Computed values

When Ge₃N₄ in I-43d is calculated with DFT-LDA, the formation energy is -0.42 eV per atom. When Ge3N4 (phase not stated) is measured, the formation enthalpy is -68.2 kJ/mol (298 K).
We ran DFT-LDA on a sheet of InGaSeTe in P3m1 (1 layer) and found that its formation energy is -0.36 eV per atom.
We ran GGA-PBEsol on RuIr in P4/mmm and found that its formation energy is -0.03 eV per atom.
We ran SevenNet-l3i5 (machine-learned potential) on Rb₂SeBr₃Cl₃ in R-3m (remark: doubtful: it includes the strain energy of another functional's geometry) and found that its formation energy is -1.07 eV per atom.
We ran GGA-PBEsol on ordered MgCd₀.₅Zn₀.₅SO in Pm and found that its formation energy is -1.46 eV per atom.
We ran GGA-PBEsol on NiCu5 in P4/mmm and found that its formation energy is 0.01 eV per atom.
When In₂ScAlAs₄ in P3m1 is calculated with DFT-LDA (remark: doubtful: it includes the strain energy of another functional's geometry), the formation energy is -0.40 eV per atom.
When MgCd3Pb2O8 in R-3m is calculated with PBE+D3(BJ) (remark: doubtful: it includes the strain energy of another functional's geometry), the formation energy is -1.17 eV per atom.
When MgZnSi2O6 in Cm is calculated with MACE-MPA-0 (machine-learned potential), the formation energy is -2.46 eV per atom.
When La₂Y₂N₃F₃ in Pm is calculated with r²SCAN (remark: doubtful: it includes the strain energy of another functional's geometry), the formation energy is -2.76 eV per atom.
We ran GGA-PBEsol on MgIn₂Sn in Cmmm and found that its formation energy is -0.07 eV per atom.
We ran SevenNet-0 (machine-learned potential) on ordered YSc₀.₅In₀.₅N₂ in Pmmm and found that its formation energy is -1.28 eV per atom.
We ran PET-OMat-S (machine-learned potential) on a two-dimensional structure of ScSbSeTe₂ in R3m (1 layer thick) (remark: doubtful: it includes the strain energy of another functional's geometry) and found that its formation energy is -0.73 eV per atom.
We ran r2SCAN+D4 on a sheet of LiOH in P4/nmm (1 layer) (remark: doubtful: it includes the strain energy of another functional's geometry) and found that its formation energy is -1.66 eV per atom.
When ordered Mg₀.₁₂₅Cd₀.₈₇₅S₀.₅Te₀.₂₅Se₀.₂₅ in Pm is calculated with PET-MAD-S 1.6+D3(BJ) (machine-learned potential), the formation energy is -0.81 eV per atom.
When delafossite CuInO2 in R-3m is calculated with GGA-PBE, the formation energy is -1.14 eV per atom.
We ran PBE+D4 on InGaAlAs₃ in P3m1 and found that its formation energy is -0.28 eV per atom.
We ran GGA-PBE on InAlSbBi in R3m and found that its formation energy is -0.04 eV per atom.
We ran BLYP on Cu₂NiSn in Cmcm (remark: doubtful: it includes the strain energy of another functional's geometry) and found that its formation energy is 0.13 eV per atom. As measured, Cu2NiSn (alloy, Fm-3m) has a formation enthalpy of -56.39 kJ/mol (298 K, tin solution drop calorimetry).
We ran GGA-PBEsol on perovskite SrTaNO2 in I4/mcm and found that its formation energy is -2.49 eV per atom.
When HfTe2 in P-3m1 is calculated with PBE+D3(BJ), the formation energy is -0.82 eV per atom.
We ran GGA-PBEsol on GeSiN₂O in Cm (remark: doubtful: it includes the strain energy of another functional's geometry) and found that its formation energy is -1.16 eV per atom.
We ran rSCAN on IrRuNi₂Cu₄Al₈ in Immm (remark: doubtful: it includes the strain energy of another functional's geometry) and found that its formation energy is -0.51 eV per atom.
When PtPdGe₂ in P2₁/m is calculated with GGA-PBEsol, the formation energy is -0.52 eV per atom.